CrNb2Te4 (C2/m) was studied in r²SCAN, where its maximum spin moment within an atomic sphere equals 3.52 Bohr magnetons.
Within r²SCAN+U, CsPbCrF6 (Imma) is found to have a maximum spin moment within an atomic sphere of 2.39 Bohr magnetons, a mean spin splitting ⟨ΔE_s⟩ of the filled bands (topmost 1 eV) of 0.079 eV, a mean spin-splitting energy over the first 1 eV of the unoccupied bands of 0.026 eV and an energy of the most stable non-altermagnetic spin configuration with respect to the most stable altermagnetic one of -0.2 meV per magnetic atom.
rhodium pentafluoride (RhF5) (#15) was studied in r²SCAN+rVV10, where its maximum spin moment within an atomic sphere equals 0.92 Bohr magnetons and its energy of the most stable non-altermagnetic spin configuration with respect to the most stable altermagnetic one equals -1.5 meV per magnetic atom.
Within r²SCAN+U, barium nickel fluoride (BaNiF4) (#36) is found to have a maximum spin moment within an atomic sphere of 1.73 Bohr magnetons and an energy of the most stable non-altermagnetic spin configuration with respect to the most stable altermagnetic one of -19 meV per magnetic atom. In the lab, it shows an ordered moment of 1.96 μB (for Ni, 4.2 K, powder neutron diffraction).
Within r²SCAN+U, the chromium molybdenum oxide CrMoO3 (#148) is found to have a maximum spin moment within an atomic sphere of 2.42 Bohr magnetons.
PuPt5 (F-43m) was studied in r²SCAN, where its maximum spin moment within an atomic sphere equals 4.46 Bohr magnetons.
Within r²SCAN, the strontium aluminum americium oxide SrAlAmO4 (#107) is found to have a maximum spin moment within an atomic sphere of 5.44 Bohr magnetons.
copper(II) tantalate (CuTa2O6) (#44) was studied in r²SCAN+U, where its maximum spin moment within an atomic sphere equals 0.70 Bohr magnetons.
the calcium lanthanum uranium sulfide Ca2LaUS6 (#146) was studied in r²SCAN+rVV10, where its maximum spin moment within an atomic sphere equals 1.20 Bohr magnetons.
Within r²SCAN+U, the lithium iron oxide Li4Fe2O5 (#65) is found to have a maximum spin moment within an atomic sphere of 3.90 Bohr magnetons.
nickel cobalt pyrophosphate (NiCoP2O7) (#5) was studied in r²SCAN+U, where its maximum spin moment within an atomic sphere equals 2.64 Bohr magnetons.
Co2CaGeAs (#107) was studied in r²SCAN, where its maximum spin moment within an atomic sphere equals 0.87 Bohr magnetons and its energy of the most stable non-altermagnetic spin configuration with respect to the most stable altermagnetic one equals -63 meV per magnetic atom.